Simulation summary

We ran GGA-PBEsol on the (110) face of TaVC2 in P4/mmm (10.8 Å film) and found that its work function is 3.95 eV.

We ran GGA-PBE on a slab model of the (001) surface of MnO (about 11 Å thick, with Cu for the outermost Mn) and found that its work function is 4.47 eV.

We ran optB88-vdW on the (001) face of Hf2ZrC3 in Immm (19.8 Å film) and found that its work function is 3.93 eV.

When the (001) surface of NaTl in Fd-3m (9.6 Å film) is calculated with GGA-PBEsol, the work function is 2.91 eV.

Measurements on HfC (Fm-3m) find a work function of 4.63 eV. When the (001) surface of rock-salt HfC in Fm-3m (7.0 Å film) is calculated with rVV10, the work function is 4.10 eV.

When the (010) face of IrPd3 in P21/m (5.8 Å film) is calculated with GGA-PBEsol, the work function is 5.27 eV.

We ran r²SCAN on a slab model of the (001) surface of NiSi (about 9 Å thick) and found that its work function is 4.80 eV.

We ran GGA-PBEsol on the (001) face of Ni3Al4 in C2/m (13.6 Å film) and found that its work function is 4.45 eV.